BaLa2ZnS5 (I4/mcm): calculated and measured properties

### Lattice constant c
| source | value | notes |
|---|---|---|
| r2SCAN | 13.68 Å | calculated |
| PBEsol | 13.51 Å | calculated |
| measured | 13.671 Å | diffraction |

### Lattice constant a
| source | value | notes |
|---|---|---|
| r2SCAN | 8.008 Å | calculated |
| PBEsol | 7.878 Å | calculated |
| measured | 7.982 Å | diffraction |

### Volume
| source | value | notes |
|---|---|---|
| r2SCAN | 24.36 Å³/atom | calculated |
| r2SCAN+rVV10 | 23.98 Å³/atom | calculated |
| PET-OMat-S (machine-learned potential) | 24.58 Å³/atom | calculated |
| PBEsol | 23.29 Å³/atom | calculated |
| r2SCAN+D4 | 24.08 Å³/atom | calculated |
| PBE | 24.5 Å³/atom | calculated |
| SG4 | 23.13 Å³/atom | calculated |
| PET-MAD-S 1.6 (machine-learned potential) | 24.29 Å³/atom | calculated |
| HSE06 | 24.27 Å³/atom | calculated |
| measured | 24.20 Å³/atom | diffraction |